{"formula": "beta-PdCu", "case": "Pt on the Cu site (Pt_Cu), 1 in 16", "xc": "r2SCAN+SOC", "substitution energy [eV]": 0.50}
{"formula": "trigonal InAl3P2Sb2", "sg": "P3m1, trigonal", "case": "neutral Sb-on-In antisite defect (Sb_In), 32-atom cell, from the pure elements", "xc": "PET-OMat-S (machine-learned potential)", "formation energy [eV]": 1.73}
{"formula": "hexagonal YInO3", "sg": "P6_3cm, hexagonal", "case": "Sr on the Y site (Sr_Y) (site 2 of 2), 1 in 6", "xc": "TASK", "net spin moment of the cell [μB]": 1, "largest spin moment on one atom [μB]": 0.099}
{"formula": "Cd2HgSSe2", "sg": "I-4m2", "case": "(100) surface, 8.5 Å film", "xc": "PET-MAD-S 1.6 (machine-learned potential)", "surface energy [J/m²]": 0.32}
{"formula": "ScIn2AlN4", "sg": "P3m1", "case": "neutral Al vacancy, 32-atom cell", "xc": "PBEsol", "remark": "doubtful: the moment doesn't fit the electron count, so bands are partly filled on this k-mesh", "net spin moment of the cell [μB]": 1.249, "largest spin moment on one atom [μB]": 0.392}
{"formula": "orthorhombic Mg2Zn5Te7", "sg": "Imm2, orthorhombic", "case": "neutral Mg-on-Te antisite defect (Mg_Te) (site 4 of 4), 28-atom cell, from the pure elements", "xc": "PBEsol", "formation energy [eV]": 3.07}
{"formula": "rhombohedral Hf2Mn3Ge", "sg": "R-3m, rhombohedral", "case": "neutral vacant Mn site (Va_Mn), 24-atom cell", "xc": "HSE06", "density of states within about 0.4 eV of the Fermi level [states/eV per atom]": 0.564, "spin polarisation near the Fermi level [%]": -27.57, "net spin moment of the cell [μB]": 28.35, "largest spin moment on one atom [μB]": 3.436}
{"formula": "orthorhombic Ni8Sn2Sb (001)", "sg": "Immm, orthorhombic", "case": "16.4 Å film", "xc": "N12", "remark": "doubtful: it includes the strain energy of another functional's geometry", "surface energy [J/m²]": 1.92}
{"formula": "monoclinic Sr2LuNbO6", "sg": "P2_1/c, monoclinic", "xc": "HISS", "calculated band gap [eV]": 5.72}
{"formula": "Heusler NbCo2Ga (110)", "case": "8.3 Å film", "xc": "PBEsol", "density of states within about 0.2 eV of the Fermi level [states/eV per atom]": 0.865, "spin polarisation near the Fermi level [%]": 9.29, "largest spin moment on one atom [μB]": 0.505}
{"formula": "stillwellite-type SrBPO5", "case": "neutral vacant O site (Va_O) (next to 1 P), 24-atom cell, from the pure elements", "xc": "r²SCAN", "formation energy [eV]": 4.64}
{"formula": "monoclinic Mg2TeS5", "sg": "C2/c, monoclinic", "xc": "r²SCAN", "formation energy [eV per atom]": -0.67}
{"formula": "cubic HfGe (001)", "sg": "Fm-3m, cubic", "case": "16.1 Å film", "measured": "bulk HfGe (Pnma): band gap 0 eV (metallic, no gap)", "xc": "WC", "calculated band gap [eV]": 0.00}
{"formula": "monoclinic ScAu8Ga2", "sg": "C2/m, monoclinic", "xc": "PBEsol", "elastic Debye temperature [K]": 163.4}
{"formula": "β′-MoO3", "case": "Se on the Mo site (Se_Mo) (site 2 of 2), 1 in 8", "xc": "r²SCAN", "substitution energy [eV]": 7.74}
{"formula": "orthorhombic Ba4Ag3Al", "sg": "Pmm2, orthorhombic", "xc": "GAM", "remark": "doubtful: it includes the strain energy of another functional's geometry", "formation energy [eV per atom]": 0.13}
{"formula": "monoclinic Nb2RuIr3", "sg": "P2/m, monoclinic", "xc": "r²SCAN", "lattice constant a [Å]": 3.899, "lattice constant b [Å]": 3.885, "lattice constant c [Å]": 6.307, "density [g/cm³]": 15.78, "mean distance to the nearest neighbour [Å]": 2.710, "mean distance from Ru to its 12 nearest neighbours [Å]": 2.739}
{"formula": "monoclinic Ti2TaW2Mo4 (100)", "sg": "C2/m, monoclinic", "case": "19.1 Å film", "xc": "MACE-MPA-0 (machine-learned potential)", "surface energy [J/m²]": 3.03}
{"formula": "monoclinic Gd2SiO5", "case": "Sb on the Si site (Sb_Si), 1 in 4", "xc": "HSE06", "calculated gap between filled and empty levels [eV]": 1.672, "net spin moment of the cell [μB]": 57, "largest spin moment on one atom [μB]": 6.935}
{"formula": "orthorhombic Zr5TiZn6 (010)", "sg": "Cmmm, orthorhombic", "case": "6.9 Å film", "xc": "r²SCAN", "surface energy [J/m²]": 1.81}
{"formula": "hexagonal Zr6MnIn2", "sg": "P-62m, hexagonal", "xc": "PBEsol", "density of states within about 0.4 eV of the Fermi level [states/eV per atom]": 1.066}
{"formula": "NbMoO4", "sg": "I-4m2", "case": "neutral Mo vacancy, 30-atom cell, from the pure elements", "xc": "r2SCAN+SOC", "formation energy [eV]": 0.85}
{"formula": "orthorhombic SnS", "sg": "Amm2, orthorhombic", "case": "Al on the Sn site (Al_Sn) (4-fold site), 4.17% Al", "xc": "r2SCAN+rVV10", "density of states within about 0.4 eV of the Fermi level [states/eV per atom]": 0.115}
{"formula": "Y2LuScS6", "sg": "C2/m", "xc": "PBEsol", "volume [Å³ per atom]": 20.7}
{"formula": "triclinic Ag4ZnCdSi2S4Se4", "sg": "P1, triclinic", "xc": "MACE-MPA-0 (machine-learned potential)", "volume [Å³ per atom]": 24.0}
{"formula": "Cd7STe6", "sg": "R3m", "case": "Al substituting for Cd (site 5 of 7), 1 in 21", "xc": "PBEsol", "remark": "doubtful", "net spin moment of the cell [μB]": 0.336, "largest spin moment on one atom [μB]": 0.024}
{"formula": "cubic Ba3MgO", "sg": "Pm-3m, cubic", "case": "Zn on the Mg site (Zn_Mg), 1 in 8", "xc": "PBEsol", "density of states within about 0.4 eV of the Fermi level [states/eV per atom]": 0.927}
{"formula": "tetragonal CaIr4Si2", "sg": "P4_2/mnm, tetragonal", "case": "neutral Ir-on-Ca antisite defect (Ir_Ca), 28-atom cell", "xc": "r²SCAN", "density of states within about 0.4 eV of the Fermi level [states/eV per atom]": 0.654}
{"formula": "orthorhombic FeOsIn6", "sg": "Pmn2_1, orthorhombic", "xc": "r²SCAN", "formation energy [eV per atom]": 0.03}
{"formula": "trigonal Ti3MoAl2 (11-20)", "sg": "P-3m1, trigonal", "case": "8.9 Å film", "xc": "PBEsol", "work function [eV]": 4.60}
{"formula": "monoclinic VSnPtS6", "sg": "Cm, monoclinic", "case": "neutral vacant S site (Va_S) (next to 2 Sn and 1 V), 27-atom cell, from the pure elements", "xc": "PET-OMat-S (machine-learned potential)", "remark": "doubtful: it includes the strain energy of another functional's geometry", "formation energy [eV]": 0.85}
{"formula": "monoclinic HfSn3S8", "sg": "Pm, monoclinic", "case": "Nb on the Sn site (Nb_Sn) (site 2 of 3), 1 in 6", "xc": "LDA", "remark": "doubtful: it includes the strain energy of another functional's geometry", "substitution energy [eV]": -2.23}